Computed values

Within DFT (r2SCAN), hexagonal Sr2Au2GeSi [P-6m2] is found to have a magnetization M of 0.00 μ_B/atom.
alpha-lead fluoride [Pnma] was studied in DFT (r2SCAN) (remark: without LO-TO splitting), where its ω_max(Γ) equals 357 cm-1. When PbF2 (Fm-3m) is measured, the highest zone-centre phonon is 257 cm⁻¹ (300 K, Raman scattering).
Within DFT (r2SCAN), monoclinic TlCu3S2 [C2/m] is found to have an electronic part of the relative permittivity (εel) of 11.52, a minimum optical phonon frequency at q = 0 of -19 cm-1 and a maximum zone-center phonon frequency with LO-TO splitting of 328 cm-1.
Na2CaHg [P4mm] was studied in r²SCAN+rVV10, where its volume equals 31.5 Å³ per atom.